Q: What does DFT (PBEsol) give for C40 TaSi2?
A: The volume is 14 Å³/atom.
When it is measured, the volume is 14.47 Å³/atom (diffraction).

Task: estimate the PET-MAD-S 1.6 (machine-learned potential) result for hexagonal WO3 (P6/mmm).
Answer: volume 15 Å³/atom
In experiments on WO3 (P6/mmm), the volume is 14.99 Å³/atom (diffraction).

Q: What does rev-vdW-DF2 give for rock-salt VC (biaxially strained by -2% in the (001) plane)?
A: The volume is 9 Å³/atom.
In the lab, unstrained VC (Fm-3m) shows a volume of 9.14 Å³/atom (diffraction).

Task: estimate the DFT (PBEsol) result for MoSiC2 (P3m1) (biaxially strained by +4.5% in the (11-20) plane).
Answer: volume 12 Å³/atom

Q: What does PET-MAD-S 1.6 (machine-learned potential) give for Y2PF3 (Cmmm) (at p = 4 GPa)?
A: The volume is 23 Å³/atom.

Task: estimate the r2SCAN+D3(BJ) result for CdSnO2 (P4mm).
Answer: volume 17 Å³/atom

Task: estimate the PET-OMat-S (machine-learned potential) result for Cs2MnPtI6 (P-3m1).
Answer: volume 41 Å³/atom

Task: estimate the DFT (PBE) result for GdCo4B4 (P42/nmc) (ε_[110] = +2.4%, uniaxial).
Answer: volume 10 Å³/atom

Task: estimate the WC result for MgZnO2 (P-6m2) (biaxially strained by -0.5% in the (10-10) plane).
Answer: volume 11 Å³/atom

Q: What does DFT (PBE) give for nickeline (NiAs) (ε_[11-20] = +1.5%, uniaxial)?
A: The volume is 15 Å³/atom.
Experimentally, unstrained NiAs (P63/mmc) has a volume of 14.07 Å³/atom (diffraction).

Task: estimate the PBE+D3(BJ) result for SnZnO2 (P4mm).
Answer: volume 17 Å³/atom

Task: estimate the PET-MAD-S 1.6 (machine-learned potential) result for monoclinic HfO2 (P21/c).
Answer: volume 12 Å³/atom
Experiment gives HfO2 (P21/c) a volume of 11.53 Å³/atom (diffraction).